Simulation summary

Crystal; Symmetry; Case; Theory; Calculated band gap [eV]; experiment
Hf2N2O; Cmc21; -; r2SCAN; 3.76; -
antifluorite Li2S; Fm-3m, no. 225; -; HSE06@PBE; 4.34; -
anatase TiO2; -; at p = 3 GPa; HSE03; 3.34; TiO2 (anatase, I41/amd) at ambient pressure: band gap 3.14 eV (powder, single-beam photoacoustic spectroscopy)
hexagonal TaGe2; P6222, no. 180; uniaxially strained by -1.5% along [0001]; optB88-vdW; 0.00; unstrained TaGe2 (C40, P6222): band gap 0 eV (a metal, no gap)
BaTiO3; P4mm; on the lattice of PbTiO3; PBE; 1.86; BaTiO3 (P4mm): band gap 3.1 eV (undoped, approximate)
trigonal In3B3N5As; P3m1, no. 156; -; rev-vdW-DF2; 0.00; -
TiMo3Al2C2; P3m1; -; PBEsol; 0.00; -
hexagonal RbC8; P6/mmm, no. 191; -; r²SCAN+D3(BJ); 0.00; RbC8 (Fddd): band gap 0 eV (a metal, no gap)
monoclinic HfZrSn2Se8; C2, no. 5; (010) biaxial strain, ε = -1%; PBEsol; 0.81; -
8H-SiC; -; +3% biaxial strain in (0001), no Poisson relaxation; HSE06@PBE; 2.57; unstrained SiC (8H, P63mc): band gap 2.86 eV (indirect, exciton gap)
tetragonal InScAl2N4; P-42m, no. 111; -; rVV10; 2.12; -
rhombohedral Sc2In2GaN5; R3m, no. 160; -; r2SCAN; 1.45; -
rhombohedral Ag2Cu3; R-3m, no. 166; -; AM05; 0.00; -
CdHgSSe; P3m1; -3% biaxial strain in the (0001) plane, other dimensions held; B3LYP; 1.10; -
trigonal HfSn3S2Se6; P3m1, no. 156; +1.6% biaxial strain in (0001), no Poisson relaxation; HSE06@PBE; 1.23; -
monoclinic TiPdSi2; P21/m, no. 11; -; r2SCAN; 0.00; -
hexagonal V10Sn3Si3; P-62m, no. 189; -; PBEsol; 0.00; -
monoclinic Mg2CdZn5O8; Cm, no. 8; -; HSE06; 2.47; -
trigonal Zn2NI; P3m1, no. 156; -; GW (G₀W₀@PBE); 0.75; -
trigonal CdHgZn2S4; P3m1, no. 156; -; HSE06@PBE; 1.59; -
cubic Ba2ZrTiO6; Fm-3m, no. 225; -; HSE06; 3.89; Ba2ZrTiO6 (alloy, Pm-3m): band gap 3.3 eV (diffuse reflectance)
cubic spinel ZnIn2O4; -; (001) biaxial strain, ε = -1%; HSE06@PBE; 2.67; -
tetragonal TaCrN2; P4/mmm, no. 123; (001) biaxial strain, ε = +1.5%; HSE06; 0.00; -
HfV2WN2; P4mm; -; LAK; 0.00; -